DFT results

Crystal  Space group  System  Functional  Result  experiment
LaAu3In4  P4/mmm  -  r²SCAN  a-axis length 4.542 Å; lattice constant c 9.244 Å  -
Pb3Zr2TiO9  Cm  Bi substituting for Pb (7-fold site), 1 in 9  r²SCAN  a-axis length 5.791 Å; unit-cell edge length b 17.31 Å; lattice constant c 4.215 Å; mean dopant–neighbour distance over the 7 closest atoms 2.535 Å; per-atom volume change ΔV/V_0 0.401 %  -
Sb1 Te1 U1  #129  -  GGA-PBEsol  a-axis length 4.247 Å; lattice constant c 8.826 Å  a = 4.319, c = 9.057 Å (diffraction)
Cl2 Mg2 Te1  #166  antimony replacing tellurium, 1 in 7  r²SCAN+D3(BJ)  a-axis length 3.881 Å; lattice constant c 27.48 Å; mean dopant–neighbour distance over the 6 closest atoms 2.850 Å; per-atom volume change ΔV/V_0 -0.453 %  -